DFT (PBEsol) predicts that KSrBi [P4/nmm] (remark: doubtful) has an average ε_∞ of 7.232 and a directionally averaged long-wavelength refractive index of 2.689. DFT (r2SCAN) predicts that Li2Rb2SeTe [No. 99] has a mean atomic volume of 29.5 Å³/atom. DFT (r2SCAN) predicts that Gd2CuO4 (gadolinium copper oxide) [No. 139] (uniaxially strained by -0.8% along [100]) has a magnetic moment of 1.99 Bohr magnetons per atom. DD-r2SCANH gives Mg2PN3 [No. 36] a calculated energy gap of 6.14 eV. As measured, it has a band gap of 5.0 eV (powder, diffuse reflectance).